Simulation summary

HSE06 predicts that gallium monoxide in P6$_{3}$/mmc (no spin) has a formation enthalpy of -1.51 eV atom⁻¹.

HSEsol predicts that orthorhombic LaYO3 in Pnma has a formation enthalpy of -3.68 eV atom⁻¹.

r2SCAN+rVV10 gives Li$_{2}$Co$_{3}$NbO$_{8}$ in P4$_{3}$32 a formation enthalpy of -1.97 eV atom⁻¹.

r2SCAN predicts that ScHf3Zr2 in P-62m has a formation enthalpy of 0.00 eV atom⁻¹.

r2SCAN predicts that PrNi2Bi2 in P4/nmm has a formation enthalpy of -0.37 eV atom⁻¹.

HSE06 predicts that Sc$_{2}$GeTe$_{4}$ in C2/m has a formation enthalpy of -1.01 eV atom⁻¹.

r2SCAN gives Lu$_{24}$Cu$_{7}$FeO$_{48}$ in P-1 a formation enthalpy of -3.07 eV atom⁻¹.

r2SCAN gives PrAlGe$_{2}$ in P-3m1 a formation enthalpy of -0.57 eV atom⁻¹.

r2SCAN predicts that HfTaSe4 in Pm has a formation enthalpy of -1.11 eV atom⁻¹.

r2SCAN gives MnFeGa in P6$_{3}$/mmc a formation enthalpy of -0.10 eV atom⁻¹.

r2SCAN predicts that TmBi$_{2}$O$_{4}$Br in P4/mmm has a formation enthalpy of -2.20 eV atom⁻¹.

r2SCAN predicts that ZnBe26Se27 in F-43m has a formation enthalpy of -0.93 eV atom⁻¹.

r2SCAN predicts that InGaO2 in Pbca has a formation enthalpy of -1.51 eV atom⁻¹.

r2SCAN+rVV10 gives BaSrNi in P2$_{1}$/m a formation enthalpy of 0.04 eV atom⁻¹.

BEEF-vdW predicts that EuMgPd in Pnma has a formation enthalpy of -0.61 eV atom⁻¹.

r2SCAN predicts that Hf3CS3 in P21/m has a formation enthalpy of -1.61 eV atom⁻¹.

Measurements on YAu2 (I4/mmm) find a formation enthalpy of -253.8 kJ/mol, or -0.8768 eV/atom (high-temperature direct synthesis calorimetry). r2SCAN gives YAu$_{2}$ in I4/mmm a formation enthalpy of -0.92 eV atom⁻¹.

r2SCAN predicts that MgTi$_{3}$O in Cmcm has a formation enthalpy of -1.07 eV atom⁻¹.

r2SCAN+rVV10 predicts that Ba$_{3}$ScSb$_{3}$ in P2$_{1}$/c has a formation enthalpy of -1.27 eV atom⁻¹.

r2SCAN gives K$_{7}$Ca$_{8}$Bi$_{8}$CdCl$_{48}$ in P-3 a formation enthalpy of -1.90 eV atom⁻¹.

r2SCAN+rVV10 predicts that 2Ha-tantalum diselenide (no spin) has a formation enthalpy of -0.93 eV atom⁻¹.

r2SCAN gives TiNb7Si8O32 in I-42m a formation enthalpy of -2.84 eV atom⁻¹.

r2SCAN+rVV10 gives Nd$_{5}$GaSe$_{4}$ in I4/m a formation enthalpy of -1.90 eV atom⁻¹.

r2SCAN gives Tb$_{2}$MgIr$_{2}$ in C2/c a formation enthalpy of -0.80 eV atom⁻¹.